| crystal | symmetry | case | method | V/N [Å³/atom] | experimental value |
|---|---|---|---|---|---|
| Ti (titanium) | Im-3m, cubic | - | DFT (PBEsol) | 16.5 | volume 17.68 Å³/atom (298 K, diffraction) |
| TaTi3Co12 | Immm | at 3 GPa | MACE-MPA-0 (machine-learned potential) | 11.8 | - |
| Zr3Rh2Ga4 | P-6 | - | DFT (PBEsol) | 16.8 | - |
| InAlPt2Ta2 | P-4m2, tetragonal | - | DFT (PBEsol) | 18.9 | - |